DFT results

SCAN0 predicts that orthorhombic BaZn2Si2O7 (Cmcm) (+4.5% shear deformation between [100] and [001]) has a calculated band gap of 6.23 eV. DFT (PBEsol) predicts that thortveitite-type In2Si2O7 (uniaxial [001] strain of +2%, laterally clamped) has a lowest optical phonon at the zone centre (negative if imaginary) of 105.4 cm⁻¹, a mean electronic relative permittivity of 3.493 and a long-wavelength refractive index (mean over directions) of 1.869. MACE-MPA-0 (machine-learned potential) predicts that rhombohedral ordered Cd0.8Zn0.2O (R3m) (at 2 gigapascals) has a volume of 15.7 Å³ per atom. rev-vdW-DF2 predicts that InHCl2 (P21/m) has a shear modulus (Hill average) of 3.55 GPa, a Young's modulus (Hill average) of 9.36 GPa and a Poisson's ratio (Hill average) of 0.318. WC predicts that tetragonal Fe6GaTl (P4/mmm) has a net magnetic moment of 1.79 μB per atom. OFR2 gives Ni2In-type CaH2 (P63/mmc) (started as Cmcm) a calculated band gap of 0.92 eV. hybrid DFT (HSE06) predicts that hexagonal ZnWN2 (P63mc) (remark: doubtful) has a calculated smallest direct gap of 1.930 eV. HSE06+D3 gives C23H25NO4 (P-1) (at 2 GPa) a longest distance from N to its first shell of neighbours of 1.027 Å and a change in volume of -11.40 %. SCAN gives rock-salt NbC (Fm-3m) a volume of 11.2 Å³ per atom. In experiments on it, the volume is 11.16 Å³/atom (diffraction). hybrid DFT (HSE06) gives rhombohedral Ga4Y3N7 (R3m) a calculated band gap of 1.67 eV. DFT-LDA predicts that orthorhombic ordered Hf0.5Zr0.5Zn2 (Immm) (remark: doubtful: it includes the strain energy of another functional's geometry) has a formation energy of -0.29 eV per atom. rVV10 predicts that CFN (Imm2) (at 1 GPa) has a mean electron effective mass of 0.79 electron masses. SevenNet-l3i5+D3(BJ) (machine-learned potential) predicts that rhombohedral InSnSe (R-3m) has a bulk modulus of 32 GPa. DFT-LDA predicts that SnGe3Se3Te (Pm) (+1.12% shear strain between [010] and [100]) has an energy relative to the unstrained cell of 0.396 meV/atom and a shear stress of 0.476 GPa. MS2 predicts that Hf4ZrSnN8 (Amm2) (+2.4% uniaxial strain along [010], other dimensions held) has a calculated band gap of 0.38 eV. DFT (r2SCAN) gives Sn2ZrS4Te2 (P-3m1) a density of states within about 0.2 eV of the Fermi level of 0.252 states/eV per atom.